DFT results

CsGeH (P2₁/m) was studied in DFT-PBEsol (remark: doubtful), where its ε(0) equals 11.4.
Within DFT-PBEsol, KBaBi (F4̄3m) (remark: doubtful) is found to have an ε(0) of 10.3.
Sr₂MgSe₃ (P3̄m1) was studied in DFT-PBEsol, where its ε(0) equals 13.7.
Na₂Mo₂O₇ (P1̄) was studied in DFT-PBEsol, where its ε(0) equals 10.3. In experiments on Na2Mo2O7 (Cmce), the static permittivity is 13.4 (ceramic, microwave, cold sintered, 93.7% dense).
CaCdC₂O₆ (R3̄) was studied in DFT-PBEsol, where its ε(0) equals 9.5.
Within DFT-PBEsol, ScBN2 (P3m1) is found to have an ε(0) of 35.9.
Within DFT-PBEsol, LiNO₃ (R3̄c) is found to have an ε(0) of 7.0.
Sc₂GaAlN₄ (I4̄) ([110] axis strained uniaxially by -3%) was studied in DFT (r2SCAN), where its ε(0) equals 11.0.
BaGe4O9 (P321) (+1.6% biaxial strain in the (11-20) plane, other dimensions held) was studied in DFT (r2SCAN), where its ε(0) equals 10.8.
BeMg₃Se₂Te₂ (Pmm2) was studied in DFT-PBEsol, where its ε(0) equals 8.5.
Within DFT-PBEsol, CaBeNH (P3m1) is found to have an ε(0) of 13.1.
Within DFT (r2SCAN), La₂SiO₅ (C2/c) (+3% biaxial strain in (001), no Poisson relaxation) is found to have an ε(0) of 14.0.
LaCN2Cl (P21/m) (-3.6% biaxial strain in the (001) plane) was studied in DFT-PBEsol, where its ε(0) equals 12.2.
Within DFT (r2SCAN), InAlO₃ (R3c) (under biaxial strain of -1% in the (101̄0) plane) is found to have an ε(0) of 12.8.
Within DFT-PBEsol, KHBr₂ (I4/mcm) is found to have an ε(0) of 7.9.
ScAl₆BN₈ (P3m1) was studied in DFT-PBEsol, where its ε(0) equals 13.6.
Within DFT-PBEsol, Cs₂UO₂Cl₄ (C2/m) (under biaxial strain of +1.5% in the (001) plane) is found to have an ε(0) of 7.3.
Within DFT-PBEsol, RbLaS₂ (R3̄m) (in the unit cell of RbLaSe₂) is found to have an ε(0) of 16.1.
Within DFT-PBEsol, CdGaAlSe₃Te (P1) is found to have an ε(0) of 10.6.
Within DFT-PBEsol, BaLaPSe (R3m) (remark: doubtful) is found to have an ε(0) of 24.0.
MgZn₂O₃ (I4̄m2) (+2% biaxial strain in (110), no Poisson relaxation) was studied in DFT-PBEsol (remark: doubtful), where its ε(0) equals 9.0.
Within DFT-PBEsol, SrN6 (P21/m) is found to have an ε(0) of 7.6. In the lab, SrN6 (Fddd) shows a static permittivity of 8.3.
Within DFT-PBEsol, corundum-type Ga₂O₃ is found to have an ε(0) of 15.0. In experiments on Ga2O3 (alpha, corundum, R-3c), the static permittivity is 18.01 (film, along c, 300 K, infrared ellipsometry with LST relation).
Cs₂TiI₆ (Fm3̄m) was studied in r2SCAN+D3(BJ)-ATM (remark: doubtful), where its ε(0) equals 8.9.
Within DFT-PBEsol, PbCdSe₂ (I4̄2d) is found to have an ε(0) of 12.4.
ScGaN₂ (P3m1) (under an applied pressure of 6 GPa) was studied in DFT-PBEsol, where its ε(0) equals 12.4.
InSnO3 (P-31m) was studied in DFT-PBEsol (remark: doubtful), where its ε(0) equals 12.2.
LiHfPtGa (F4̄3m) was studied in DFT-PBEsol, where its ε(0) equals 23.5.
SiO₂ (I4₁/amd) (relaxed from anatase) was studied in DFT-PBEsol, where its ε(0) equals 9.2. As measured, SiO2 (amorphous, quartz glass) has a static permittivity of 3.8.
Within DFT-PBEsol, Ca₂AlSbO₆ (Fm3̄m) is found to have an ε(0) of 162.4.
Si₄AsN₃O₂ (Cc) (P1 ordering, 31% unlike pairs) was studied in DFT-PBEsol, where its ε(0) equals 8.0.
Na₂ScSbTe₄ (P2/m) was studied in DFT-PBEsol (remark: doubtful), where its ε(0) equals 27.3.